crystal, symmetry, case, experiment, theory, remark, result
NbWS₃Se, No. 156, ε_biax = +1.5% in the (0001) plane, -, GFN1-xTB (tight binding), doubtful: it relaxed to a cell whose proportions differ from the given one's by over 8%, DOS near EF (about ±0.2 eV) 0.794 states/eV per atom; strain energy Es 4.431 meV/atom; direction-averaged in-plane stress σip (positive for tension) 2.602 GPa
Ir₂RhNiAl₄, No. 99, ε_biax = +1.5% in the (001) plane, -, PBE, -, DOS near EF (about ±0.2 eV) 0.352 states/eV per atom; strain energy Es 2.686 meV/atom; direction-averaged in-plane stress σip (positive for tension) 2.836 GPa
Sn2GeSe6, -, sheet, -, TPSS, -, E_vac − E_CBM 5.40 eV
Mg₃SeTe₂, No. 119, -, -, LDA, -, hole effective mass mh* harmonically averaged over directions 0.430 m_e; isotropic shear modulus μ (Hill approximation) 13.30 GPa; Hill-averaged Young's modulus 36.11 GPa; C11 64.87 GPa; C12 27.40 GPa
B-Ta₂O₅, No. 15, ε_biax = -1.2% in the (001) plane, -, r²SCAN, -, CBM effective mass 1.63 m_e
ScZnAlO₄, No. 160, ε_biax = -2% in the (0001) plane, -, PBEsol, -, atomic volume 10.5 Å^3/atom
La₂CoHfO₆, No. 123, -, -, PET-OMat-S (machine-learned potential), -, atomic volume 13.2 Å^3/atom
LaYAl₂O₆, No. 123, -, -, PBE, -, lattice constant a 5.335 Å; unit-cell edge length c 3.763 Å; theoretical density 5.856 g/cm3; ⟨dNN⟩ 2.038 Å; shortest O nearest-neighbour distance 1.881 Å; distance from O to its farthest first-shell neighbor 1.887 Å
Ba₂OTe, No. 156, at 3 GPa, Ba2OTe (P4/nmm) at ambient pressure: optical gap 3.0 eV (approximate value), PBE, -, calculated min. direct gap 1.086 eV
B₄NP₃, No. 160, -, -, PBE, -, hole effective mass mh* harmonically averaged over directions 0.325 m_e; isotropic shear modulus μ (Hill approximation) 132.2 GPa; Hill-averaged Young's modulus 318.7 GPa; C11 331.6 GPa; C12 135.3 GPa
Ba₂AgSb, No. 225, ε_biax = -1% in the (110) plane, -, PBE, doubtful: the gap is so narrow that the bands may be inverted, CBM effective mass 0.15 m_e
YGa2AlN4, Cm, -, -, PET-MAD-S 1.6 (machine-learned potential), -, ΔHf -1.02 eV per atom
ordered Sn₀.₂Ge₀.₄Si₀.₄, No. 8, ε_biax = +0.5% in the (001) plane, -, r²SCAN, -, distance from Ge to its farthest first-shell neighbor 2.639 Å; strain along the (001) plane normal -0.312 %
ordered W₀.₅Mo₀.₅SSe, No. 156, ε_biax = -1% in the (0001) plane, "W0.5Mo0.5SSe (alloy, P63/mmc): optical gap 1.74 eV (nanostructure, UV-Vis absorbance)", GFN1-xTB (tight binding), -, calculated min. direct gap 1.391 eV
ordered Hg₀.₅Cd₀.₅S₀.₇₅Se₀.₂₅, No. 156, -, -, SevenNet-l3i5 (machine-learned potential), -, ΔHf -0.38 eV per atom
Ba₂RuMnBi₄, No. 119, ε_biax = +1.5% in the (001) plane, -, r²SCAN, doubtful, DOS near EF (about ±0.2 eV) 0.969 states/eV per atom